First-principles data

GGA-PBEsol gives L10 NiZn(110) surface in P4/mmm, tetragonal (11.5-Å-thick slab) (remark: doubtful) a density of states N(E) averaged over approximately E_F ± 0.2 eV of 0.416 states/eV per atom.

HSE06@PBE gives ordered Cd0.5Zn0.5S(11-20) surface in R3m, rhombohedral (8.0-Å-thick slab) a conduction band minimum below the vacuum level of 3.88 eV.

HSE06@PBE predicts that Ga2BP3 in Pm, monoclinic has a computed E_g of 1.48 eV.

LDA predicts that TiSnSe in P3m1, trigonal has a density of states N(E) averaged over approximately E_F ± 0.2 eV of 0.603 states/eV per atom and an avg. Fermi velocity v_F of 4.034 10⁵ m/s.

GGA-PBE gives PdAg2ZnAl4(010) surface in Amm2, orthorhombic (4.5-Å-thick slab) a computed E_g of 0.00 eV.

GGA-PBEsol gives a neutral Ge vacancy (VGe) (next to 3 Pt) in La2PtZnGe2 in P-6m2, hexagonal (24-atom supercell) a density of states N(E) averaged over approximately E_F ± 0.4 eV of 0.688 states/eV per atom.

GGA-PBEsol gives the (10-10) surface of TaSiC2 in P63mc (11.1 Å film) (remark: doubtful: it includes the strain energy of another functional's geometry) a specific surface energy of 1.90 J/m2.

r²SCAN gives ordered Rb0.5K0.5Br in P4/mmm, tetragonal an average volume per atom of 33.3 Å³ per atom.

WC predicts that Rh2O3(0001) surface in R-3c, rhombohedral (7.0-Å-thick slab) has a conduction band minimum below the vacuum level of 4.50 eV.

LDA gives CoAl3(11-20) surface in R-3m, rhombohedral (4.2-Å-thick slab) a net magnetic moment μ of 0.27 μB/atom.

PBE+D3 gives neutral Se on the S site (SeS) in ordered CdS0.5Se0.5 in P4/mmm, tetragonal (pure-element reservoirs, 32-atom supercell) (remark: doubtful: it includes the strain energy of another functional's geometry) a formation enthalpy of 0.20 eV.

rev-vdW-DF2 gives LuScS2 in P4/mmm, tetragonal a density of states N(E) averaged over approximately E_F ± 0.4 eV of 0.466 states/eV per atom, a frequency of the highest optical mode at Γ in the computed cell of 322.8 1/cm and a ΔH_mix relative to ScS (Fm-3m) and LuS (Fm-3m) of 4.867 meV atom⁻¹.

GGA-PBE gives CsCoCl3 in P63/mmc, hexagonal a ΔE_f of -1.23 eV atom⁻¹.

HSE06@PBE gives a nanosheet of ordered GaTe0.5Se0.5 in R3m, rhombohedral (3L) a computed E_g of 1.18 eV. In experiments on GaTe0.5Se0.5 (alloy, monoclinic, C2/m), the band gap is 1.8 eV (nanostructure, photoluminescence).

r²SCAN gives neutral Mo on the W site (MoW) in ordered Mo0.5W0.5O3 in P4mm, tetragonal (32-atom supercell) a mean outward NN displacement Δr around the defect of -0.009 Å and a maximum host-atom displacement Δr_max of 0.019 Å.

WC gives ordered LiZn0.5Cd0.5P in P-4m2, tetragonal a G_VRH of 44.86 GPa, an E_VRH of 109.1 GPa, a single-crystal elastic constant C11 of 122.3 GPa and a single-crystal elastic constant C12 of 29.19 GPa.

r²SCAN predicts that hafnon (HfSiO4) (remark: doubtful: it includes the strain energy of another functional's geometry) has a ΔE_f of -3.52 eV atom⁻¹. As measured, it has a formation enthalpy of -2050 kJ/mol (powder, 298 K, drop solution calorimetry).

r²SCAN+rVV10 predicts that Ga6As2PSb3 in P31m, trigonal (remark: doubtful: it includes the strain energy of another functional's geometry) has a ΔH_mix relative to Ga2AsSb (P3m1) and Ga2PSb (P3m1) of -1.564 meV atom⁻¹.

PET-OMat-S (machine-learned potential) predicts that MoCoNiSi3 in R3m, rhombohedral has an average volume per atom of 13.7 Å³ per atom.

r²SCAN+D3(BJ) gives a sheet of SiSSe in P3m1 (1 layer) (remark: doubtful) a conduction band minimum below the vacuum level of 5.22 eV.

WC predicts that Al3Ag(111) surface in Pm-3m, cubic (4.7-Å-thick slab) (remark: doubtful: it includes the strain energy of another functional's geometry) has a specific surface energy of 0.84 J/m2.

GGA-PBEsol predicts that a neutral O vacancy in Na2NiO2 in P-3m1 (35-atom cell) has a mean outward NN displacement Δr around the defect of -0.001 Å and a maximum host-atom displacement Δr_max of 0.196 Å.

r²SCAN gives the (11-20) surface of Al5P2As3 in R3m (6.0 Å film) a computed minimum vertical band gap of 0.676 eV.

GGA-PBEsol gives FePtNi2 in Pmmm, orthorhombic a net magnetic moment μ of 1.07 μB/atom.